Computed values

tetragonal KBrF4 [I4/mcm] by PBEsol → heat of formation -1.74 eV/atom; vs expt.: formation enthalpy -967.4 kJ/mol (quoted from Shagalov's 2010 dissertation)
ScGaN2 [P3m1] by PBE → heat of formation -1.00 eV/atom
YLiOTe [P3m1] by r2SCAN → heat of formation -2.10 eV/atom
trigonal AgCo [P3m1] by MACE-MPA-0 (machine-learned potential) → heat of formation 0.27 eV/atom